Simulation summary

| formula | space group | case | method | remark | magnetic moment per atom [Bohr magnetons per atom] | measured |
|---|---|---|---|---|---|---|
| AuCoCuNi₂ | P4mm, No. 99 | superlattice period 1 + 1 | DFT-PBEsol | - | 0.50 | - |
| CoCrGe | P6₃/mmc, No. 194 | - | DFT-PBEsol | - | 0.72 | - |
| CsCl-type CdNd | - | - | LDA+U | doubtful: the run may have ended in a false, metastable or unconverged electronic or spin state | 2.09 | - |
| AlCo₄GeMn₂ | P4/mmm, No. 123 | superlattice period 1 + 1 | MGGAC | - | 1.14 | - |
| Ge₂Mn₂Mo₂TaV | P4̄m2, No. 115 | superlattice period 1 + 1 | DFT-r2SCAN | doubtful | 0.50 | - |
| GdRh3C | Pm-3m | - | MS-B86bl | - | 1.40 | saturation moment per atom = 1.368 μB (cubic perovskite, ceramic, 2 K, isothermal magnetisation) |
| Fe₂NiPtV | P2/m, No. 10 | superlattice period 1 + 1 | DFT-PBEsol | doubtful | 0.86 | - |
| GdGeNi | P6₃/mmc, No. 194 | - | DFT-r2SCAN | - | 2.45 | - |
| BaNbO₆RuSr | F4̄3m, No. 216 | superlattice period 1 + 1 | SCAN | - | 0.00 | - |
| MnCu4ZnIn2 | P4/mmm | - | DFT-r2SCAN | - | 0.49 | - |
| Mn₂NbNi₄Ta | P4/nmm, No. 129 | superlattice period 2 + 2 | DFT-PBEsol | - | 0.54 | - |
| InNd₂Tl | P4/mmm, No. 123 | - | DFT-PBEsol | - | 1.96 | - |